DFT results

formula	symmetry	system	functional	remark	result	lab value
In5LiS4Se4	P-42m	-	SCAN+rVV10	doubtful: it includes the strain energy of another functional's geometry	ΔHf -0.8 eV/atom	-
PSc5Se4	I4/m	-	HSE	-	density of electronic states g(E) within roughly 0.2 eV on either side of the Fermi level 0.346 states/eV per atom	-
Au2Sn3	R-3c	(10-11) surface, 5.9 Å film	r²SCAN	-	E_vac − EF 4.4 eV	-
Al2AsGaSb2	Cm	(010)-oriented surface, 4.2 Å thick layer	N12	-	γ_surf 0.4 J/m^2	-
CdI6Pb2	P-31m	sheet, thickness of 2 layers	PBEsol+D3(BJ)	-	ionisation energy 6.3 eV	-
BaCuSn	C2/m	(110)-oriented surface, 16.6 Å thick layer	GGA-PBEsol	-	avg. NN distance rNN 2.743 Å; film thickness (nucleus to nucleus) 15.28 Å; shortest nearest-neighbor distance 2.420 Å	-
Fe25Ir2	I4/mmm	middle pair	HSE	doubtful: it includes the strain energy of another functional's geometry	energy change ΔE on forming the pair from isolated defects 39.70 eV	-
SrCoGa5	P4/mmm	Al substituting for Ga (12-fold site), 1 in 20	r²SCAN	-	density of electronic states g(E) within roughly 0.4 eV on either side of the Fermi level 0.401 states/eV per atom	-
AgHfZn14	Amm2	-	r2SCAN+SOC	-	density of electronic states g(E) within roughly 0.4 eV on either side of the Fermi level 0.281 states/eV per atom	-
In3SbTe2	Immm	-	r²SCAN	-	ΔHf -0.3 eV/atom	-
Te2Y6Zn	P-62m	S atom occupying a Te lattice site (STe), substitution level 1/6	GGA-PBEsol	-	density of electronic states g(E) within roughly 0.4 eV on either side of the Fermi level 1.205 states/eV per atom	-
Ba2O6TaTi	Fm-3m	-	PBEsol+DMFT	-	highest long-lived on-site d-electron moment in the paramagnetic (PM) phase 0.382 Bohr magnetons; max. instantaneous d moment 1.308 Bohr magnetons	-
AgNiSe3	-	(010) film, approximately 12 Å thick, indexed in the ordered unit cell, with S on the outermost Se sites	r²SCAN	-	density of electronic states g(E) within roughly 0.2 eV on either side of the Fermi level 0.446 states/eV per atom; spin polarisation in the vicinity of the Fermi level 2.90 %; largest on-site spin moment 1.085 Bohr magnetons	-
F5H2K2MnO	P2_1/m	neutral vacancy on the F sublattice (VF) (next to 1 H and 1 Mn), 44-site supercell, all Δμ = 0 relative to the elemental phases	HSE	not the ground state; doubtful: it includes the strain energy of another functional's geometry	E_form 4.0 eV	-
HfMn2P2	I4/mmm	(100)-oriented surface, 3.8 Å thick layer	PBEsol+SOC	-	density of electronic states g(E) within roughly 0.2 eV on either side of the Fermi level 0.690 states/eV per atom; largest on-site spin moment 3.055 Bohr magnetons; largest absolute orbital contribution to an atom's magnetic moment 0.025 Bohr magnetons	-
Mn2FeCo	I4/mmm	-	PBEsol+DMFT	-	highest long-lived on-site d-electron moment in the paramagnetic (PM) phase 0.831 Bohr magnetons; max. instantaneous d moment 2.204 Bohr magnetons; mass enhancement m*/m 1.929	-
Hf2Ni4ZnGa	-	(10-10) film, about 10 Å thick, with Pd for the outermost Ni	r²SCAN	-	E_vac − EF 3.9 eV	-
Cd2ZnTe3	Cc	(010) surface, 13.5 Å film	GGA-PBEsol	-	electron affinity 3.9 eV	-
InGaS3	Cmc21	-	BEEF-vdW	-	ΔHf -0.7 eV/atom	-
HfSe3TeTi	P2_1/m	In atom occupying a Ti lattice site (InTi), substitution level 1/4	r²SCAN	doubtful: the average over energy may be far from the value at the Fermi level itself, and can even change the other way	density of electronic states g(E) within roughly 0.4 eV on either side of the Fermi level 0.256 states/eV per atom	-
In3Ga2Sn2	C2/m	-	GGA-PBEsol	-	shortest nearest-neighbor distance 2.702 Å	-
O6Sb2Sr	C2/m	-	GW (G0W0@HSE06)	-	computed energy band gap 4.8 eV	O6Sb2Sr (P-31m): band gap = 5.0 eV (powder, optical)
AgFPoRa	P4/nmm	(100)-oriented surface, 7.0 Å thick layer	PET-MAD-S 1.6 (machine-learned potential)	-	γ_surf 0.5 J/m^2	-
BeCuSeTe	Cc	-	rSCAN	-	volume per atom 21 Å³ per atom	-